Simulation summary

Task: estimate the PBE result for the (112̄0) facet of AuCuI₂ (P3m1) (4.4 Å thick film).
Answer: theoretical smallest direct gap 1.663 eV

Q: What does PBE give for the (11-20) surface of Ga3AlAs4 (P3m1) (8.1 Å film)?
A: The theoretical smallest direct gap is 1.523 eV.
When Ga0.75Al0.25As (alloy, F-43m) is measured, the band gap is 1.81 eV (film, 300 K, direct, reflectivity).

Q: What does HSE06 give for a (001) film of ZrO2 (about 8 Å thick, with Se for the outermost O)?
A: The theoretical smallest direct gap is 1.814 eV.

Task: estimate the WC result for Ta2O5 (Cmmm).
Answer: theoretical smallest direct gap 2.514 eV
In experiments on Ta2O5 (Amm2), the band gap is 4.0 eV (powder, diffuse reflectance).

Q: What does PBEsol give for the (100) surface of Pb3Sn2SeTe4 (I4mm) (4.5 Å film)?
A: The theoretical smallest direct gap is 1.006 eV.

Q: What does r²SCAN give for the (110) facet of rock-salt PbS (4.3 Å thick film)?
A: The theoretical smallest direct gap is 2.218 eV.
In experiments on bulk PbS (rocksalt, Fm-3m), the smallest direct gap is 0.41 eV (300 K).

Q: What does r²SCAN+D3(BJ) give for the (110) facet of Na₃Cl₂Br (I4/mmm) (5.7 Å thick film)?
A: The theoretical smallest direct gap is 5.676 eV.

Task: estimate the PBE result for the (11-20) surface of Cd5SSe4 (R3m) (4.3 Å film).
Answer: theoretical smallest direct gap 1.924 eV

Task: estimate the optB88-vdW result for a sheet of WMoSSe3 (Cm) (1 layer).
Answer: theoretical smallest direct gap 1.542 eV

Q: What does HSE06@PBE give for the (001) facet of SrTe₂ (Pa3̄) (7.9 Å thick film)?
A: The theoretical smallest direct gap is 2.395 eV.

Q: What does PBE give for an atomically thin sheet of PbSnBr₄ (C2/m) (1L)?
A: The theoretical smallest direct gap is 2.724 eV.

Task: estimate the r²SCAN result for the (010) facet of o-HfO₂ (Pca2₁) (5.0 Å thick film).
Answer: theoretical smallest direct gap 4.177 eV
As measured, bulk HfO2 (phase not stated) has a smallest direct gap of 5.9 eV.

Q: What does HSE06@PBE give for an atomically thin sheet of ordered W₀.₅Mo₀.₅SSe (Cm) (2L)?
A: The theoretical smallest direct gap is 1.877 eV.
As measured, W0.5Mo0.5SSe (alloy, P63/mmc) has an optical gap of 1.74 eV (nanostructure, UV-Vis absorbance).

Q: What does r²SCAN+rVV10 give for an atomically thin sheet of BN (P6̄m2) (2L)?
A: The theoretical smallest direct gap is 5.186 eV.
In experiments on BN (hexagonal (layered), P63/mmc), the smallest direct gap is 6.42 eV (film, 300 K, photocurrent excitation spectroscopy).

Q: What does HSE06@PBE give for the (11-20) surface of wurtzite AlP (P63mc) (7.7 Å film)?
A: The theoretical smallest direct gap is 2.625 eV.
In the lab, bulk AlP (zincblende, F-43m) shows a smallest direct gap of 3.63 eV (4 K, optical).

Task: estimate the HSE06@PBE result for Sb₂SeTe₂ (R3m).
Answer: theoretical smallest direct gap 0.248 eV
Measurements on Sb2SeTe2 (R-3m) find a band gap of 0.34 eV (296 K, optical transmission).